Computed values

Formula & Symmetry & Case & experiment & Functional & Remark & Maximum zone-center phonon frequency (no LO-TO splitting) [cm^-1] \\
\hline
LaCuSrSe$_{3}$ & P2$_{1}$/m & - & - & DFT (r2SCAN) & without LO-TO splitting & 193 \\
copper aluminum telluride (CuAlTe$_{2}$) & R3m & uniaxially strained by +3% along [1-100] & - & DFT (PBEsol) & without LO-TO splitting & 357 \\
ScHf$_{2}$N & P6$_{3}$/mmc & uniaxially strained by -1.2% along [11-20] & - & DFT (PBEsol) & without LO-TO splitting & 509 \\
TaZr$_{2}$SiC$_{4}$ & P3m1 & biaxial ε$_{∥}$ = +3%, (11-20) plane & - & DFT (PBEsol) & without LO-TO splitting & 713 \\
AgSnF6 & P-1 & +3% biaxial strain in the (001) plane, other dimensions held & - & DFT (PBEsol) & without LO-TO splitting & 578 \\
Cu$_{3}$SrBaO$_{5}$ & Amm2 & - & - & DFT (r2SCAN) & without LO-TO splitting & 601 \\
AgCsI$_{2}$ & P4/nmm & - & - & DFT (r2SCAN) & without LO-TO splitting & 129 \\
PdCsO$_{6}$Br & P312 & - & - & DFT-LDA & without LO-TO splitting & 666 \\
ordered Cd$_{0.25}$Hg$_{0.5}$Zn$_{0.25}$Te & P-4m2 & biaxial ε$_{∥}$ = -1%, (110) plane & - & hybrid DFT (HSE06) & without LO-TO splitting & 174 \\
kesterite-type copper zinc tin sulfide & - & +3% uniaxial deformation along [001], cell otherwise fixed & unstrained Cu2ZnSnS4 (I-4): highest zone-centre phonon = 352 cm⁻¹ (single crystal, polarised Raman scattering) & HSE12s & without LO-TO splitting & 350 \\
Hg$_{3}$SSe$_{2}$ & P3m1 & at a pressure of 2 GPa & - & PET-OMat-S (machine-learned potential) & without LO-TO splitting & 265 \\
Al$_{2}$Fe$_{3}$Ti & P4/mmm & - & - & PET-OMat-S (machine-learned potential) & without LO-TO splitting & 337 \\
InNa$_{3}$P$_{2}$ & Ibam & - & - & DFT (PBEsol) & without LO-TO splitting & 286 \\
AlCaSr & P4/nmm & with the lattice vectors of SrCaZn & - & hybrid DFT (HSE06) & without LO-TO splitting & 208 \\
InVO4 & I41/a & - & InVO4 (Cmcm): highest zone-centre phonon = 918 cm⁻¹ (Raman) & r2SCAN+D3(BJ) & without LO-TO splitting & 838 \\
A15 AuV$_{3}$ & - & biaxial ε$_{∥}$ = +1.6%, (110) plane & - & DFT (PBEsol) & without LO-TO splitting & 237 \\
AgCs$_{3}$Te & P6$_{3}$/m & uniaxially strained by -1% along [0001] & - & hybrid DFT (HSE06) & without LO-TO splitting & 140 \\
Cd2MgS2Te & P3m1 & - & - & PBEsol+D3 & without LO-TO splitting & 315 \\
ordered Cs$_{0.5}$K$_{0.5}$LiO & Cm & - & - & hybrid DFT (HSE06) & without LO-TO splitting & 662 \\
BeCdZn2Se4 & Cm & - & - & PET-MAD-S 1.6 (machine-learned potential) & without LO-TO splitting & 491 \\
V$_{2}$BaKO$_{6}$ & Fm-3m & - & - & DFT (PBEsol) & without LO-TO splitting & 724 \\
Fr$_{5}$HCl$_{4}$ & I4/m & - & - & DFT (r2SCAN) & without LO-TO splitting & 440 \\
Al$_{2}$Mg$_{2}$Te$_{4}$Se & P-3m1 & - & - & r2SCAN+D3(BJ) & without LO-TO splitting & 418 \\
Ni$_{7}$Fe & Fm-3m & - & - & MEAM (force field) & without LO-TO splitting & 310 \\
ordered LiMg$_{0.5}$Hg$_{0.5}$Sb & P-4m2 & - & - & SOGGA & without LO-TO splitting & 318 \\
MgLaYAl & F-43m & - & - & DFT (r2SCAN) & without LO-TO splitting & 219 \\
B8 barium monoxide & - & biaxial ε$_{∥}$ = -3%, (11-20) plane & unstrained BaO (Fm-3m): highest zone-centre phonon = 146 cm⁻¹ (infrared TO mode) & hybrid DFT (HSE06) & without LO-TO splitting & 455 \\
chalcopyrite magnesium silicon nitride & I-42d & uniaxially strained by +4.5% along [110] & unstrained MgSiN2 (wurtzite-derived orthorhombic, Pna21): highest zone-centre phonon = 1026 cm⁻¹ (powder, Raman) & DFT (r2SCAN) & without LO-TO splitting & 880 \\
ordered BeMgSe$_{1.5}$Te$_{0.5}$ & R3m & - & - & DFT (PBEsol) & without LO-TO splitting & 544 \\
Ru2GaAl & Fm-3m & - & - & SOGGA & without LO-TO splitting & 333 \\
ordered Ge$_{0.25}$Si$_{0.75}$O$_{2}$ & Pmmm & - & - & DFT (PBEsol) & without LO-TO splitting & 913 \\
germanium ditelluride (GeTe$_{2}$) & P3$_{1}$21 & - & - & DFT (r2SCAN) & without LO-TO splitting & 227 \\